formula; space group; system; experiment; method; remark; result
Al3Sb2As; I-4m2; -; -; DFT-PBE; -; "a-axis length 4.290 Å; lattice parameter c 18.19 Å; ρ_calc 3.962 g/cm3; mean NN distance 2.607 Å; average bond length from As to its 4 closest atoms 2.542 Å"
Sc2SnO5 (001) surface; Cmcm; 10.4 Å slab; -; DFT-PBEsol; -; EA 2.07 eV
InGaSSe; P3m1; -; -; PBE+D3(BJ); -; "a-axis length 3.812 Å; lattice parameter c 16.11 Å"
Y4ClF3; -; ultrathin sheet; -; DFT-PBE; doubtful: the cell and its end members may not have kept one structure; mixing energy relative to isostructural YCl and YF sheets -32.04 meV atom⁻¹
MoWO6; P4mm; substitutional H impurity at the O site (next to 1 W), H doping level: 8.33%; -; DFT-PBE; -; "a-axis length 5.326 Å; lattice volume change on a per-atom basis -0.500 %"
CsNC; Amm2; (010) surface, 8.6 Å film; -; DFT (LDA); -; computed VBM–CBM gap 4.32 eV
Na2MnN2 (11-20) surface; P-3m1; 4.5 Å slab; -; DFT-PBEsol; -; magnetization M 0.18 Bohr magnetons per atom
NbWSe3Te; Pm; substitutional P impurity at the Se site (site 4 of 6), P doping level: 16.7%; -; PBE+D3(BJ); -; density of electronic states g(E) within roughly 0.4 eV on either side of the Fermi level 0.420 states/eV per atom
Ge2CO2; I-4m2; -; -; r2SCAN+D3(BJ); -; electron band mass 0.30 m₀
Cs2SiCl5F; I4mm; -; -; SevenNet-l3i5 (machine-learned potential); -; "highest phonon frequency at q = 0 for the cell used in the calculation 682.6 cm⁻¹; mixing enthalpy with respect to Fm-3m Cs2SiF6 and Fm-3m Cs2SiCl6 -1.019 meV atom⁻¹"
Pd3In2PCl; R3m; substitutional S impurity at the P site, substituted fraction x = 1/4; -; DFT-r2SCAN; -; density of electronic states g(E) within roughly 0.4 eV on either side of the Fermi level 0.369 states/eV per atom
Ni3In2Bi2; C2/m; -; -; DFT-PBEsol; -; density of electronic states g(E) within roughly 0.2 eV on either side of the Fermi level 0.494 states/eV per atom
Mg3ZnO4 (010) surface; C2/m; 6.0 Å slab; -; DFT-HSE06; -; ionization energy 5.81 eV
WMoSe2Te2; P3m1; neutral Te monovacancy (next to 3 Mo), 24-atom supercell; -; LAK; -; "M_tot per cell 0.001 Bohr magnetons; largest on-site spin moment 0.002 Bohr magnetons"
rutile VO2 (001) surface; P42/mnm; 4.3 Å slab; -; PET-OMat-S (machine-learned potential); -; surface energy 1.67 J m⁻²
ZnO; -; (110)-cut slab, roughly 10 Å in thickness, outermost Zn sites occupied by Ni; -; DFT-PBE; -; magnetization M 0.33 Bohr magnetons per atom
Ca2Au2Pb; P4/mbm; -; volume = 24.72 Å³/atom (293 K, diffraction); DFT (LDA); -; mean atomic volume 23.5 A^3/atom
NbMoS4; C2/m; ultrathin sheet, layer count 2; -; PBE+D3(BJ); -; vacuum work function 6.03 eV
Pb2CdAs2; Cmc21; -; -; DFT-PBE; -; B0 36 GPa
MgPbO2; P4mm; neutral Mg monovacancy (site 3 of 3), 24-atom supercell; -; rev-vdW-DF2; doubtful; largest host-atom relaxation distance 1.542 Å
Sb4Se3Te3; -; ultrathin sheet; -; HSE06@PBE; doubtful; EA 4.43 eV
Zn6Te2S3Se; Pmm2; -; -; Stillinger-Weber (force field); -; mean atomic volume 23.3 A^3/atom
Mg4SSe3 (11-20) surface; P-6m2; 4.5 Å slab; -; HSE06@PBE; -; computed lowest direct bandgap 3.485 eV
RuNiSi2 (100) surface; P21; 4.6 Å slab; -; DFT-PBE; doubtful: it includes the strain energy of another functional's geometry; surface energy 2.33 J m⁻²